Simulation summary

We ran r2SCAN meta-GGA on orthorhombic Ca2Ir2Cd [Immm, no. 71] (remark: the magnetic order is undecided) and found that its magnetic moment per atom is 0.00 Bohr magnetons per atom.

Experiment gives Ga2O3 (C2/m) a formation enthalpy of -1080 kJ/mol (298 K). We ran r2SCAN meta-GGA on monoclinic Ga2O3 and found that its formation energy per atom is -2.09 eV per atom.

When Ca2Ir2Zn [Immm] (no spin) is calculated with r2SCAN meta-GGA, the V/N is 20.4 Å^3/atom.

When full-Heusler LiRhGa2 is calculated with r2SCAN+rVV10, the magnetic moment per atom is 0.00 Bohr magnetons per atom.

When tetragonal Pa3Al [I4/mmm, no. 139] is calculated with r2SCAN+rVV10, the shear modulus G is 55 GPa and the elastic modulus (E) is 140 GPa.

When rhombohedral Na7Lu8AgS16 [R-3m, no. 166] is calculated with HSE06 hybrid DFT, the magnetic moment per atom is 0.00 Bohr magnetons per atom.

We ran r2SCAN meta-GGA on orthorhombic Y2Ir2Ga [Immm, no. 71] and found that its V/N is 20.1 Å^3/atom.

We ran r2SCAN meta-GGA on cubic LiNi2Si [Fm-3m, no. 225] and found that its formation energy per atom is -0.48 eV per atom.

We ran r2SCAN meta-GGA on the (100) surface of Mg26NiO27 [Fm-3m] and found that its ionization potential is 4.60 eV.

When antiperovskite La3InO (110) [Pm-3m, no. 221] is calculated with r2SCAN+rVV10, the vacuum work function is 2.80 eV.

When ZnS (F-43m) is measured, the density is 4.087 g/cm³ (cubic, 298 K) and the cohesive energy is 609 kJ/mol (zinc blende). When sphalerite (ZnS) is calculated with r2SCAN meta-GGA, the ρ_calc is 4.13 g/cm3, the energy above the lowest-energy combination of other phases is -599 meV per atom and the cohesive energy of the solid is 3.19 eV per atom.

We ran r2SCAN+rVV10 on tetragonal CaCo2Si2 (001) [I4/mmm, no. 139] (alternative termination, non-spin-polarized) and found that its vacuum work function is 2.08 eV.

We ran r2SCAN+rVV10 on the (001) surface of La2AsSe [P4/mmm] and found that its E_surf is 0.78 J/m².

We ran r2SCAN meta-GGA on the (101) surface of Zr2Ir2Zn [Immm] and found that its vacuum work function is 3.47 eV.

We ran r2SCAN meta-GGA on cubic PtCu26 [Fm-3m, no. 225] and found that its V/N is 11.6 Å^3/atom.

We ran r2SCAN meta-GGA on cubic LiSc2Os (110) [Fm-3m, no. 225] and found that its E_surf is 1.58 J/m².

Experimentally, Ba3SnO (Pm-3m) has a volume of 32.34 Å³/atom (diffraction). When antiperovskite Ba3SnO [Pm-3m] is calculated with r2SCAN+rVV10, the V/N is 32.1 Å^3/atom.

We ran r2SCAN meta-GGA on the (113) surface of ThMg2Sn2 [P4/mmm] and found that its vacuum work function is 3.91 eV.

We ran r2SCAN+rVV10 on cubic La3PbO [Pm-3m, no. 221] and found that its ρ_calc is 8.22 g/cm3, its energy above the lowest-energy combination of other phases is -5 meV per atom, its cohesive energy of the solid is 5.39 eV per atom and its DOS at the Fermi level is 0.90 per eV per atom.

When cubic AlSi31 (100) [I-43m, no. 217] is calculated with r2SCAN meta-GGA, the E_surf is 1.47 J/m².

When YGaI [P-3m1] is calculated with r2SCAN+rVV10, the magnetic moment per atom is 0.00 Bohr magnetons per atom.

When the (111) surface of LaRhIn2 [Cmcm] is calculated with r2SCAN+rVV10, the E_surf is 1.26 J/m².

When orthorhombic W2OsB2 (100) [Pnnm, no. 58] is calculated with r2SCAN+rVV10, the vacuum work function is 5.01 eV.

We ran r2SCAN meta-GGA on the (112) surface of Ca2MgIr2 [Immm] and found that its vacuum work function is 3.49 eV.

Experimentally, MoB2 (P6/mmm) has a volume of 8.27 Å³/atom (diffraction). When rhombohedral MoB2 is calculated with r2SCAN+rVV10, the V/N is 9.1 Å^3/atom.

We ran r2SCAN meta-GGA on cubic FeSi31 [I-43m, no. 217] and found that its formation energy per atom is 0.08 eV per atom.

We ran r2SCAN meta-GGA on LiSc2Tc [Fm-3m] and found that its computed band gap is 0.00 eV.

When Ga15SbN16 [P3m1] is calculated with r2SCANh, the computed E_gap with SO coupling is 1.60 eV, the ρ_calc is 6.19 g/cm3 and the energy above the lowest-energy combination of other phases is 122 meV per atom.

When tetragonal CuMg26O27 [I4/mmm, no. 139] is calculated with HSE06 hybrid DFT, the computed band gap is 3.28 eV.

When trigonal ordered Sc0.0625Ga0.9375N [P3m1, no. 156] is calculated with r2SCANh, the computed band gap is 3.22 eV.

When cubic HfSi31 (411) [I-43m, no. 217] is calculated with r2SCAN meta-GGA (remark: may be polar), the E_surf is 1.43 J/m².

We ran HSE06 hybrid DFT on monoclinic Na7Lu8AuS16 [C2/m, no. 12] (nonmagnetic calculation) and found that its formation energy per atom is -1.91 eV per atom.